IrCo₃Si₂P₂ (space group P2₁, monoclinic) / r2SCAN / calculated band gap: 0.00 eV
GdBi17Te17Se18S (space group P1) / HSE06 / calculated band gap: 0.37 eV
Mg₂SrBa₅Si₄O₁₆ (space group C2, monoclinic) / DD-RSH-CAM with spin-orbit coupling / calculated band gap: 8.35 eV
In₂₆NaAs₂₆I (space group R3m, rhombohedral) / HSEsol / calculated band gap: 0.38 eV
ordered Zr₀.₅Ti₀.₅O₂ (space group P2/c, monoclinic) / HSE06 / calculated band gap: 4.38 eV [experimental value: Zr0.5Ti0.5O2 (alloy, Pbcn): band gap 3.65 eV (diffuse reflectance at room temperature)]
ordered Hf₀.₅Zr₀.₅O₂ (space group Cmmm, orthorhombic) / HSE06 / calculated band gap: 5.30 eV
Hf2Zr2O (space group P4/mmm) / r2SCAN / calculated band gap: 0.00 eV
WScC (space group Imma, orthorhombic) / PBEsol / calculated band gap: 0.00 eV
SnS (tin(II) sulfide) (space group P2₁3, cubic) / G0W0 with spin-orbit coupling / calculated band gap: 2.29 eV [experimental value: SnS (Pnma): band gap 1.1 eV]
BeSi₂CN₂ (space group Cm, monoclinic) / HSE06 / calculated band gap: 3.68 eV
Mo₈PbBa₂₃O₄₈ (space group P1, triclinic) / r2SCANh / calculated band gap: 2.98 eV
As₁₅Te₂S₁₆Br₁₅ (space group P1, triclinic) / HSE06+D3 / calculated band gap: 1.97 eV
W₄In₆Se₁₇ (space group P3, trigonal) / HSE06 / calculated band gap: 1.42 eV
Sn₆TiGa₁₆NiO₄₀ (space group P1, triclinic) / r2SCANh / calculated band gap: 2.60 eV
Zn₁₅CaS₁₆ (space group P3m1, trigonal) / r2SCANh / calculated band gap: 3.37 eV
K₂Si₂O₅ (dipotassium disilicate) (space group I4/m, tetragonal) / HSE06 / calculated band gap: 5.55 eV
Bi₈Ba₈AtCl₃₉ (space group P1, triclinic) / HSEsol / calculated band gap: 3.17 eV
Ta₂CSeS (space group P3m1, trigonal) / HSE06 / calculated band gap: 0.00 eV
BiCu24As7SeS31 (space group Cm) / r2SCANh / calculated band gap: 0.35 eV
Hf2TaWC4 (space group Pmmn) / PBEsol / calculated band gap: 0.00 eV
ZrTa2SnC2 (space group P-3m1) / r2SCAN / calculated band gap: 0.00 eV
delafossite copper(I) gallium oxide / HSE06 / calculated band gap: 2.43 eV [experimental value: band gap 2.55 eV (powder, optical absorption)]
Mo₃ScN₆ (space group P6₃22, hexagonal) / r2SCAN / calculated band gap: 0.00 eV
AgIn2AlSb2Te2 (space group P-4m2) / G0W0 with spin-orbit coupling / calculated band gap: 0.69 eV